Computed values

1. Ba₂CuAu in P6₃/mmc, uniaxial strain ε = +1.5% along [11̄00]: vdW-DF3-opt1 DOS within ~0.2 eV of EF 0.660 states/eV per atom, strain energy 0.803 meV per atom, axial stress under uniaxial loading (tensile positive) 0.546 GPa
2. BaPb₃S₄ in Cmmm: PET-MAD-S 1.6 (machine-learned potential) V/N 28.3 Å3/atom
3. Mn₂N in Pnnm: DFT (PBEsol) formation enthalpy -0.41 eV/atom
4. Pb₂SnNbO₆ in R3m: hybrid DFT (HSE06) formation enthalpy -1.62 eV/atom
5. PdAl₂ in P6̄2m: DFT (PBEsol) K0 131 GPa
6. NbRhGe in F4̄3m: DFT (PBEsol) (remark: without LO-TO splitting) highest phonon wavenumber at q = 0 (without LO–TO splitting) 247 cm^-1
7. SnZrPb₂O₇ in C2: DFT-LDA computed lowest direct band-gap energy E_dir 0.922 eV
8. LaS2 in C2/m: DFT (r2SCAN) (remark: without LO-TO splitting) highest phonon wavenumber at q = 0 (without LO–TO splitting) 445 cm^-1
9. Ta₂TiWC₃ in R3m: SCAN DOS within ~0.2 eV of EF 0.450 states/eV per atom
10. PdNiTe4 in P2/m, +6.75% shear strain between [001] and [010]: r2SCAN+D3(BJ) DOS within ~0.2 eV of EF 0.463 states/eV per atom, strain energy 14.91 meV per atom, shear stress σs 3.033 GPa
11. InHgF₃ in Pm3̄m: DFT-LDA softest optical mode frequency at q = 0 (negative if unstable) -125.4 cm^-1
12. TaWSe₂Te₂ in P3m1, +0.5% (0001) biaxial strain: DFT-LDA computed electronic band gap 0.00 eV
13. Al7P2As2Sb3 in R3m: PET-OMat-S (machine-learned potential) softest optical mode frequency at q = 0 (negative if unstable) 33.25 cm^-1
14. Pt8NiPd in P4/m, +1.6% biaxial strain in the (001) plane: DFT (r2SCAN) (remark: doubtful: the run may have ended in a false, metastable or unconverged electronic or spin state) softest optical mode frequency at q = 0 (negative if unstable) -206.6 cm^-1
15. HfZrCu in P4/mmm: DFT (PBEsol) softest optical mode frequency at q = 0 (negative if unstable) 65.99 cm^-1, basal-plane resistivity due to electron-phonon scattering at room temperature 28.48 μΩ cm, phonon-limited resistivity along the c axis at room temperature 39.01 μΩ cm, λ 0.352, mean free path of electrons at room temperature 6.505 nm
16. Ba₄As₂BrI in R3̄m: DFT (r2SCAN) V/N 40.6 Å3/atom
17. YTl₂BiSe₄ in P2/m: LAK computed electronic band gap 1.21 eV
18. Ba₂Bi₂O₂TeS₂ in C2/m: DFT (PBEsol) electron band mass 0.34 m₀
19. LiAg₂NbSe₄ in P4̄2m: optB88-vdW formation enthalpy -0.60 eV/atom
20. Si₂SSe₃ in C2: DFT (r2SCAN) softest optical mode frequency at q = 0 (negative if unstable) 71.91 cm^-1, mean κ_lat (T = 300 K) 7.123 W/m-K, mean κ_lat of the monoisotopic crystal at room temperature 7.434 W/m-K
21. In₄GaPSb₄ in R3m: hybrid DFT (HSE06) formation enthalpy -0.21 eV/atom
22. NiAs-type BaO in P63/mmc, +1.2% uniaxial strain along [1-100]: PET-OMat-S (machine-learned potential) (remark: without LO-TO splitting) highest phonon wavenumber at q = 0 (without LO–TO splitting) 408 cm^-1; vs experiment: unstrained BaO (Fm-3m): highest zone-centre phonon 146 cm⁻¹ (infrared TO mode)
23. TiNi2P2 in I4/mmm: DFT-LDA DOS within ~0.2 eV of EF 0.401 states/eV per atom
24. Cd₂Mg₃S₃Se₂ in R3m: DFT-LDA K0 60 GPa